Calculated properties

Compound, Symmetry, Case, Functional, Remark, Result, measured
Zn4SeS3, R3m, "temperature: 300, mass of: Se, mass: 32.1", "Boltzmann equation in the hybrid HSE06, with Se's mass set to 32.1", -, "κC/(κP + κC) at room temperature (phonon BTE, HSE06, mass substitution on one element) 1.00 %; relative contribution of four-phonon processes to the scattering of heat-carrying modes at room temperature, from the HSE06 Boltzmann transport equation with the atomic mass of one element modified 20.0 %; phonon mean free path at 50% cumulative lattice thermal conductivity at room temperature (BTE, HSE06, one element's mass changed) 293.4 nm; lattice thermal conductivity along the a axis at room temperature from the Boltzmann transport equation using HSE06, with the mass of one element altered 28.15 W/m·K; lattice thermal conductivity along the b axis at room temperature from the Boltzmann transport equation in HSE06 with the atomic mass of one element changed 28.15 W/m·K; lattice thermal conductivity along the c axis at room temperature (BTE, HSE06) with the atomic mass of one element altered 27.29 W/m·K", -
Sn2TaSe2, Fmm2, -, r²SCAN, -, transparency bandwidth above the lowest plasmon energy 0.00 eV; width of the photon-energy interval showing hyperbolic behaviour 0.00 eV; CIELAB chroma 7; lightness index L* 78; red–green coordinate a* 7; b* 1, -
MgHgO2, R-3m, -, r²SCAN+rVV10, -, mean refractive index change per unit pressure 8.15 10⁻³ per GPa; highest AO figure of merit for longitudinal acoustic waves 15.97 10⁻¹⁵ s³/kg; max. Brillouin FOM (n⁷p²/ρv) 181.7 10⁻⁹ m² s/kg, -
HfSnO3, R3m, (10-11) face, r²SCAN, may be polar, surface energy 0.9 J/m2, -
NaNbSb2O6, Pa-3, -, r²SCAN+U, -, magnetic moment per atom 0.0 μB/atom, -
MoCrB2, Amm2, -, r²SCAN, -, theoretical density 7.41 g cm⁻³; energy relative to competing phases 34 meV/atom; atomization energy per atom 5.82 eV/atom; N(EF) 0.68 per eV per atom, -
AgHgGaSe3, C222_1, temperature: 300, "Boltzmann equation in PET-MAD, on a structure that the potential relaxed and DFT didn't", -, "MFP below which phonons contribute 50% of κ_lat at room temperature (ML potential, BTE) 15.1 nm", -
TiTaN2, P63/mmc, -, PBEsol, -, incompressibility 329 GPa, -
Sc3S4, I4/mmm, -, r²SCAN+rVV10, -, theoretical density 3.20 g cm⁻³; energy relative to competing phases 45 meV/atom; atomization energy per atom 5.75 eV/atom; N(EF) 0.25 per eV per atom, -
MnScN2, C2/m, (111) surface, r²SCAN, -, ionization potential 3.7 eV, -
NaInP, C2/m, -, r²SCAN, -, magnetic moment per atom 0.0 μB/atom, -
Er2Hg3Ga, P3m1, (10-13) face, r²SCAN, -, surface energy 1.1 J/m2, -
Zr4Nb4Ni, Cmc2_1, -, r²SCAN, -, elastic shear modulus 25 GPa; Young's modulus of elasticity 71 GPa, -
Sb2TeSe2, Pnma, -, r²SCAN+rVV10, -, atomic volume 31 Å³ per atom, Sb2TeSe2 (R3m): volume 28.79 Å³/atom (diffraction)
Na2NiF4, Pbam, -, r²SCAN, the magnetic order is undecided, maximum local magnetic moment 1.71 μ_B; magnetic polarization J 0.00 T; energy gain of the FM state over the most stable alternative spin configuration 0.0 meV per magnetic atom, -
CaC6, P6_3/mmc, spin-orbit: if heavy, r²SCAN with the coupling to phonons, -, "Sommerfeld coefficient γ (r2SCAN, SOC-corrected where applicable) 6.20 mJ/(mol K²)", -
LiY6Al3S14, P3, -, r²SCAN, -, incompressibility 65 GPa, -
thulium borate (TmBO3), P-62c, (10-13) face, r²SCAN, may be polar, surface energy 1.4 J/m2, -
LiMgCuGa, F-43m, -, r²SCAN, -, atomic volume 14 Å³ per atom, -
AlC2P, I-42d, temperature: 300, HSE06, -, "lattice thermal conductivity along the most conductive direction at room temperature from the Boltzmann transport equation with HSE06 249.62 W/m·K; average isotopically pure lattice thermal conductivity at room temperature (BTE, HSE06) 245.27 W/m·K; τ_4ph⁻¹/τ_tot⁻¹ for heat-carrying phonons at room temperature (HSE06, Boltzmann equation) 1.3 %; phonon mean free path at which the normalized cumulative κL reaches 0.5 (BTE with HSE06, T = 300 K) 368.6 nm; phonon thermal conductivity along a at room temperature from the BTE with HSE06 force constants 249.62 W/m·K; lattice thermal conductivity κb at room temperature from HSE06 BTE calculations 249.62 W/m·K", -
Cd4Sb4AsP3, C2, temperature: 300, "Boltzmann equation in PET-MAD, on a structure that the potential relaxed and DFT didn't", -, "mean LTC at room temperature (phonon Boltzmann equation, machine-learned force field) 2.25 W/m·K; κL,avg (300 K, isotopically pure, BTE, MLIP) 2.26 W/m·K; MLIP-predicted mean relative line width of the phonon modes at room temperature from the Peierls-Boltzmann equation 1.66 %; off-diagonal share of the lattice thermal conductivity at room temperature in an MLIP-based BTE calculation 4.43 %; 4ph share of the total scattering rate of heat-carrying phonons at room temperature (phonon BTE with an ML potential) 11.8 %; MFP below which phonons contribute 50% of κ_lat at room temperature (ML potential, BTE) 99.2 nm", -
CaLa2Te4, I-42d, -, r²SCAN's bands fitted to HSE06's (with spin-orbit coupling), -, Eg used (HSE06+SOC) 1.54 eV, -
HfP2S6, R3, -, r²SCAN+rVV10, -, magnetic moment per atom 0.0 μB/atom, -
SrPt2Al, R-3m, -, linear response in r²SCAN, -, electron-phonon coupling constant λ (r2SCAN) 0.30, -
SrNiCo2O6, Cmcm, "(310) face, NSP calculation", r²SCAN+U, -, surface energy 1.5 J/m2, -
GaAlS3, Cm, temperature: 300, r²SCAN+rVV10, -, "κph ∥ c (300 K, BTE, r2SCAN) 9.09 W/m·K", -
ScPb3, Pm-3m, (111) face, r²SCAN, -, surface energy 0.3 J/m2, -
AlNOF4, Pbcm, -, r²SCAN+rVV10, -, ΔEf -2.5 eV/atom, -
MgCdInAsSe2, P63mc, -, r²SCAN, -, calculated energy gap 1.0 eV, -
Ba2FeScO6, P6_3mc, -, "r²SCAN+U with independent particles and r²SCAN+U's gap, where absorption reaches 1 per μm", "by direct transitions alone, 0.29 eV above the indirect gap", optical absorption edge taken at α = 1 μm⁻¹ 1.66 eV, -
CuBe2CoO4, R-3m, -, Slack's formula on r²SCAN+U's elastic constants, -, κ_lat at room temperature from Slack's equation 18.8 W/m·K, -
KCuO2, Cmcm, "temperature: 300, mass of: K, mass: 14.5", "Boltzmann equation in r²SCAN+U, with K's mass set to 14.5", -, "κC/(κP + κC) at room temperature (phonon BTE, r2SCAN+U, mass substitution on one element) 3.89 %; ratio of four-phonon to total scattering for heat-transporting modes at room temperature in an r2SCAN+U BTE calculation with the mass of one atomic species altered 15.8 %; phonon MFP at 50% κL accumulation at room temperature from the r2SCAN+U BTE with the atomic mass of one element modified 14.1 nm; κL along a at room temperature (r2SCAN+U BTE, one element's mass changed) 2.47 W/m·K; r2SCAN+U phonon thermal conductivity in the b direction at room temperature from the Boltzmann transport equation with one element's atomic mass changed 3.82 W/m·K; phonon thermal conductivity in the c direction at room temperature from the BTE with r2SCAN+U force constants and an artificial mass for one element 16.20 W/m·K", -